Crystal, Space group, System, Method, Remark, Result, measured
trigonal GaBaPO, No. 156, temp. 600 K, r2SCAN, -, phonon thermal conductivity (κ_ph) 2.4 W/m-K; isotopically pure lattice thermal conductivity 2.4 W/m-K; κ_lat (grain size 100 nm) 1.9 W/m-K; lattice thermal diffusivity 1.3 mm²/s; C_V 1.84 MJ/(m³ K); heat-capacity-weighted phonon–phonon linewidth in per cent of frequency 5.0, -
orthorhombic InMg2SbN4, No. 31, temp. 600 K, r2SCAN, -, κ_ph ∥ a 26 W/m-K; κ_lat (b axis) 16 W/m-K; lattice thermal conductivity along the c axis 20 W/m-K, -
tetragonal Bi2MgYbK2, No. 115, temp. 300 K, r²SCAN+rVV10, -, phonon thermal conductivity (κ_ph) 1.6 W/m-K; isotopically pure lattice thermal conductivity 1.6 W/m-K; κ_lat (grain size 100 nm) 1.0 W/m-K; lattice thermal diffusivity 1.4 mm²/s; C_V 1.13 MJ/(m³ K); heat-capacity-weighted phonon–phonon linewidth in per cent of frequency 1.7, -
olivine-type HoNaGeO4, -, temp. 300 K, r2SCAN, -, κ_ph ∥ a 3.8 W/m-K; κ_lat (b axis) 5.9 W/m-K; lattice thermal conductivity along the c axis 4.4 W/m-K, -
WC-type tantalum(III) nitride, -, temp. 300 K, r2SCAN, "metallic, and in good metals electrons carry most of the heat; the lattice part leaves out scattering by electrons, so may be too high", phonon thermal conductivity (κ_ph) 990 W/m-K; isotopically pure lattice thermal conductivity 990 W/m-K; κ_lat (grain size 100 nm) 93 W/m-K; lattice thermal diffusivity 340 mm²/s; C_V 2.87 MJ/(m³ K); heat-capacity-weighted phonon–phonon linewidth in per cent of frequency 0.050, "thermal conductivity 1105 W/(m K) (along a, the total, of which electrons carry little, at room temperature, by time-domain thermoreflectance, on a single crystal)"
orthorhombic BaB2Se6, No. 64, temp. 300 K, r2SCAN, -, phonon thermal conductivity (κ_ph) 0.47 W/m-K; isotopically pure lattice thermal conductivity 0.49 W/m-K; κ_lat (grain size 100 nm) 0.45 W/m-K; lattice thermal diffusivity 0.34 mm²/s; C_V 1.39 MJ/(m³ K); heat-capacity-weighted phonon–phonon linewidth in per cent of frequency 7.1, -
rhombohedral TiCoF6, No. 148, temp. 300 K, r²SCAN+U, -, κ_ph ∥ a 3.7 W/m-K; κ_lat (b axis) 3.7 W/m-K; lattice thermal conductivity along the c axis 5.2 W/m-K, -
rhombohedral GaInAsP, No. 160, temp. 600 K, r²SCAN+rVV10, -, κ_ph ∥ a 9.5 W/m-K; κ_lat (b axis) 9.5 W/m-K; lattice thermal conductivity along the c axis 8.6 W/m-K, -
Hf7TiO16, P1, at 300 K, r2SCAN, -, phonon thermal conductivity (κ_ph) 4.6 W/m-K; isotopically pure lattice thermal conductivity 4.6 W/m-K; κ_lat (grain size 100 nm) 3.3 W/m-K; lattice thermal diffusivity 1.6 mm²/s; C_V 2.84 MJ/(m³ K); heat-capacity-weighted phonon–phonon linewidth in per cent of frequency 2.3, -
tetragonal InCuSiSe4, No. 82, temp. 300 K, r²SCAN+rVV10, -, phonon thermal conductivity (κ_ph) 5.0 W/m-K; isotopically pure lattice thermal conductivity 5.1 W/m-K; κ_lat (grain size 100 nm) 2.5 W/m-K; lattice thermal diffusivity 3.2 mm²/s; C_V 1.56 MJ/(m³ K); heat-capacity-weighted phonon–phonon linewidth in per cent of frequency 1.7, -
hexagonal lithium zinc antimonide, -, temp. 300 K, r2SCAN, -, κ_ph ∥ a 2.0 W/m-K; κ_lat (b axis) 2.0 W/m-K; lattice thermal conductivity along the c axis 2.4 W/m-K, -
monoclinic PdCuF4, No. 14, temp. 300 K, r²SCAN+rVV10, -, κ_ph ∥ a 7.4 W/m-K; κ_lat (b axis) 3.6 W/m-K; lattice thermal conductivity along the c axis 1.5 W/m-K, -
rhombohedral Cr2AlGaO6, No. 146, temp. 600 K, r²SCAN+U, -, phonon thermal conductivity (κ_ph) 8.1 W/m-K; isotopically pure lattice thermal conductivity 8.2 W/m-K; κ_lat (grain size 100 nm) 5.6 W/m-K; lattice thermal diffusivity 2.0 mm²/s; C_V 3.97 MJ/(m³ K); heat-capacity-weighted phonon–phonon linewidth in per cent of frequency 2.1, -
monoclinic neodymium diselenide, No. 14, temp. 300 K, r²SCAN+rVV10, -, κ_ph ∥ a 2.4 W/m-K; κ_lat (b axis) 2.6 W/m-K; lattice thermal conductivity along the c axis 2.3 W/m-K, -
hexagonal GaMnGd3S7, No. 173, temp. 600 K, r2SCAN, -, phonon thermal conductivity (κ_ph) 0.97 W/m-K; isotopically pure lattice thermal conductivity 0.98 W/m-K; κ_lat (grain size 100 nm) 0.81 W/m-K; lattice thermal diffusivity 0.51 mm²/s; C_V 1.91 MJ/(m³ K); heat-capacity-weighted phonon–phonon linewidth in per cent of frequency 5.3, -
rhombohedral CrInSr3O6, No. 167, temp. 600 K, r²SCAN+U, -, phonon thermal conductivity (κ_ph) 2.9 W/m-K; isotopically pure lattice thermal conductivity 2.9 W/m-K; κ_lat (grain size 100 nm) 2.4 W/m-K; lattice thermal diffusivity 1.0 mm²/s; C_V 2.86 MJ/(m³ K); heat-capacity-weighted phonon–phonon linewidth in per cent of frequency 4.4, -
orthorhombic AlNaP2S6, No. 43, temp. 600 K, r2SCAN, -, phonon thermal conductivity (κ_ph) 1.1 W/m-K; isotopically pure lattice thermal conductivity 1.1 W/m-K; κ_lat (grain size 100 nm) 0.94 W/m-K; lattice thermal diffusivity 0.64 mm²/s; C_V 1.68 MJ/(m³ K); heat-capacity-weighted phonon–phonon linewidth in per cent of frequency 5.7, -
orthorhombic InMnZnS4, No. 74, temp. 300 K, r2SCAN, "metallic, and in good metals electrons carry most of the heat; the lattice part leaves out scattering by electrons, so may be too high", κ_ph ∥ a 5.1 W/m-K; κ_lat (b axis) 4.9 W/m-K; lattice thermal conductivity along the c axis 4.7 W/m-K, -
tetragonal ordered Hg0.5Zn0.5S, No. 122, temp. 300 K, r2SCAN, -, κ_ph ∥ a 1.2 W/m-K; κ_lat (b axis) 1.2 W/m-K; lattice thermal conductivity along the c axis 1.3 W/m-K, -
SrHfTeO6, P-31c, at 300 K, r2SCAN, -, phonon thermal conductivity (κ_ph) 5.7 W/m-K; isotopically pure lattice thermal conductivity 5.7 W/m-K; κ_lat (grain size 100 nm) 3.8 W/m-K; lattice thermal diffusivity 2.7 mm²/s; C_V 2.12 MJ/(m³ K); heat-capacity-weighted phonon–phonon linewidth in per cent of frequency 1.4, -
rhombohedral SmKS2, No. 166, temp. 300 K, r²SCAN+rVV10, -, phonon thermal conductivity (κ_ph) 4.7 W/m-K; isotopically pure lattice thermal conductivity 4.8 W/m-K; κ_lat (grain size 100 nm) 3.3 W/m-K; lattice thermal diffusivity 3.2 mm²/s; C_V 1.46 MJ/(m³ K); heat-capacity-weighted phonon–phonon linewidth in per cent of frequency 1.4, -
rhombohedral CoMgF6, No. 148, temp. 300 K, r²SCAN+U, -, κ_ph ∥ a 7.8 W/m-K; κ_lat (b axis) 7.8 W/m-K; lattice thermal conductivity along the c axis 11 W/m-K, -
trigonal Bi2AcLi2Na, No. 164, temp. 600 K, r²SCAN+rVV10, -, phonon thermal conductivity (κ_ph) 1.9 W/m-K; isotopically pure lattice thermal conductivity 1.9 W/m-K; κ_lat (grain size 100 nm) 1.4 W/m-K; lattice thermal diffusivity 1.2 mm²/s; C_V 1.51 MJ/(m³ K); heat-capacity-weighted phonon–phonon linewidth in per cent of frequency 4.3, -
ferrobustamite (FeCa5Si6O18), -, temp. 300 K, r²SCAN+U, -, phonon thermal conductivity (κ_ph) 3.3 W/m-K; isotopically pure lattice thermal conductivity 3.3 W/m-K; κ_lat (grain size 100 nm) 2.6 W/m-K; lattice thermal diffusivity 1.5 mm²/s; C_V 2.20 MJ/(m³ K); heat-capacity-weighted phonon–phonon linewidth in per cent of frequency 3.0, -